Simulation summary

tetragonal zirconia was studied in PET-MAD-S 1.6 (machine-learned potential), where its volume equals 11.3 Å³ per atom. When it is measured, the volume is 11.16 Å³/atom (diffraction).